tetragonal LaAg2Al2 (I4/mmm, #139), pressurized to 1.5 GPa by HSE06 hybrid DFT (remark: without LO-TO splitting) → highest Γ-point phonon frequency 351 cm^-1
wurtzite boron phosphide, (11-20)-plane biaxial strain: +2.25%, cell clamped out of plane by GFN1-xTB (tight binding) (remark: without LO-TO splitting) → highest Γ-point phonon frequency 763 cm^-1; vs observed: unstrained BP (zinc blende, F-43m): highest zone-centre phonon = 794 cm⁻¹ (300 K, Raman scattering)
tetragonal KAlGeO4 (I-4, #82), in the KAlSiO4 lattice by HSE06 hybrid DFT (remark: without LO-TO splitting) → highest Γ-point phonon frequency 958 cm^-1
rhombohedral CuPtF6 (R-3, #148), +1% uniaxial deformation along [0001] by r2SCAN meta-GGA (remark: without LO-TO splitting) → highest Γ-point phonon frequency 571 cm^-1
LiNbO3-type zinc metatitanate, -1.5% uniaxial deformation along [0001] by DFT (PBEsol) (remark: without LO-TO splitting) → highest Γ-point phonon frequency 770 cm^-1
cubic MgAuIn (F-43m, #216) by PET-OMAD-S (machine-learned potential) (remark: without LO-TO splitting) → highest Γ-point phonon frequency 208 cm^-1
orthorhombic PdNiSi2 (Pmn2_1, #31) by DFT (PBEsol) (remark: without LO-TO splitting) → highest Γ-point phonon frequency 435 cm^-1
KNbO3 (R-3) by DFT (PBEsol) (remark: without LO-TO splitting) → highest Γ-point phonon frequency 772 cm^-1; vs observed: KNbO3 (orthorhombic perovskite, Amm2): highest zone-centre phonon = 602 cm⁻¹ (ceramic, 300 K, Raman scattering)
tetragonal Na2TlSbSe4 (I-42m, #121), in the Na2TlPSe4 lattice by r2SCAN meta-GGA (remark: without LO-TO splitting) → highest Γ-point phonon frequency 261 cm^-1
BaLaNi2P2 (P-3m1) by DFT (PBEsol) (remark: without LO-TO splitting) → highest Γ-point phonon frequency 318 cm^-1
orthorhombic PrNiC2 (Amm2, #38) by DFT (PBEsol) (remark: without LO-TO splitting) → highest Γ-point phonon frequency 1295 cm^-1
tetragonal NbCoRuSi2 (I-4m2, #119), in the NbCoNiSi2 lattice by DFT (PBEsol) (remark: without LO-TO splitting) → highest Γ-point phonon frequency 604 cm^-1